Crystal	Space group	System	Theory	Remark	Result	expt.
Fe (elemental iron)	Fm-3m	-	PET-OMat-S (machine-learned potential)	-	G<sub>VRH</sub> 99.92 GPa; modulus of elasticity (Hill average) 229.4 GPa; elastic modulus C<sub>11</sub> 168.6 GPa; elastic modulus C<sub>12</sub> 78.67 GPa; elastic modulus C<sub>44</sub> 169.1 GPa; Poisson's ratio from the Hill-averaged bulk and shear moduli 0.148	Fe (alpha, bcc, Im-3m): shear modulus 80.26 GPa; Fe (bcc, Im-3m): Young's modulus 200 GPa (average), Poisson's ratio 0.291
hexagonal lanthanum trichloride	-	-	PBE	-	E<sub>form</sub> -2.5 eV/atom	formation enthalpy -1073.2 kJ/mol (hexagonal)
ordered InTe<sub>0.5</sub>Se<sub>0.5</sub>	R3m	2D slab, 2 layers thick	PBE+D4	-	cleavage energy 0.3 J/m2	-
ordered Si<sub>0.5</sub>Sn<sub>0.5</sub>(10-10) surface	P6<sub>3</sub>mc	3.7 Å slab, dangling bonds saturated with H	HSE06@PBE	-	EA 3.2 eV	-
MoAs<sub>2</sub> (molybdenum diarsenide)	C2/m	(100) surface, 7.9 Å thick layer	PBE	-	E<sub>vac</sub> − E<sub>F</sub> 4.5 eV	-
Au	Fm-3m	(001) surface, 6.1 Å film	PBEsol	-	density of electronic states g(E) within roughly 0.2 eV on either side of the Fermi level 0.314 states/eV per atom	-
sinoite (disilicon dinitride oxide)	-	sulfur-for-nitrogen substitution, site fraction 1/12	WC	doubtful: it includes the strain energy of another functional's geometry	substitutional energy 4.7 eV	-
Al<sub>3</sub>In<sub>3</sub>S<sub>2</sub>Se<sub>4</sub>	Cm	-	SevenNet-l3i5+D3(BJ) (machine-learned potential)	-	mean atomic volume 26 A^3/atom	-
ordered Ta<sub>0.8</sub>Nb<sub>0.2</sub>C(100) surface	C2/m	4.6 Å thick layer	PBE	-	E<sub>vac</sub> − E<sub>F</sub> 4.5 eV	-
W<sub>3</sub>Ge<sub>2</sub>Si<sub>4</sub>(100) surface	Fmm2	6.9 Å thick layer	PBE	-	average nearest-neighbor distance ⟨d<sub>NN</sub>⟩ 2.547 Å; slab thickness between the outermost nuclei 5.135 Å; smallest interatomic separation 2.487 Å	-
Ga<sub>4</sub>PN<sub>3</sub>	P-43m	-	optB88-vdW	-	mean atomic volume 14 A^3/atom	-
InGaSb2	P3m1	(11-20) surface, 6.7 Å film	HSE06	-	EA 4.2 eV	-
CuPt-ordered InAs<sub>0.5</sub>Sb<sub>0.5</sub>(11-20) surface	R3m	6.6 Å thick layer	vdW-DF-C09	-	EA 4.5 eV	-
NbTi<sub>2</sub>N<sub>3</sub>	I4/mmm	tungsten-for-niobium substitution, site fraction 1/5	SevenNet-l3i5 (machine-learned potential)	-	substitutional energy 2.1 eV	-
HgCd<sub>2</sub>S<sub>3</sub>	P3m1	-	Stillinger-Weber (force field)	-	elastic modulus C<sub>44</sub> 31.47 GPa; Poisson's ratio from the Hill-averaged bulk and shear moduli 0.268; polycrystalline longitudinal sound velocity 4.359 km/s; speed of sound (shear waves, polycrystal) 2.455 km/s; Debye temperature (elastic) 278.3 K	-
WTaGeSi<sub>3</sub>(010) surface	Amm2	6.9 Å thick layer	MS2	-	E<sub>vac</sub> − E<sub>F</sub> 4.3 eV	-
ZrSSe	P3m1	sheet, 5 layers	rev-vdW-DF2	doubtful	VBM depth below vacuum 5.8 eV	-
BAlSb<sub>2</sub>	R3m	germanium-for-boron substitution, site fraction 1/7	r2SCAN+SOC	doubtful: it includes the strain energy of another functional's geometry	substitutional energy -0.8 eV	-
AlSc<sub>5</sub>N<sub>6</sub>	P2/m	neutral scandium monovacancy (site 2 of 3), 24-atom supercell	r2SCAN	-	average outward relaxation of the first-neighbor shell around the defect 0.095 Å; max. displacement of host atoms 0.111 Å	-
BN (boron nitride)	P-6m2	neutral nitrogen monovacancy (site 2 of 2), 36-atom supercell	LDA	-	computed max. energy gap near E<sub>F</sub> 2.791 eV; computed occupied-unoccupied gap 0.000 eV	undoped BN (P-6m2): optical gap 6.04 eV (deep-UV cryogenic micro-photoluminescence of the exciton)
AlZr<sub>2</sub>N<sub>3</sub>(001) surface	I4/mmm	6.7 Å thick layer	revPBE	-	E<sub>vac</sub> − E<sub>F</sub> 1.4 eV	-
ordered Mo<sub>0.5</sub>W<sub>0.5</sub>SSe	P3m1	neutral molybdenum monovacancy (next to 3 S and 3 Se), 36-atom supercell	PBEsol	-	computed occupied-unoccupied gap 0.000 eV	-
LiMgN	P42/mmc	(101) surface, 5.8 Å film	HSE06@PBE	-	computed minimum direct band gap 2.089 eV	bulk LiMgN (alloy, Fm-3m): band gap 3.2 eV (photoacoustic spectroscopy)
VTiCN(110) surface	P4/mmm	10.4 Å thick layer	PBEsol	-	surface energy γ 1.5 J/m2	-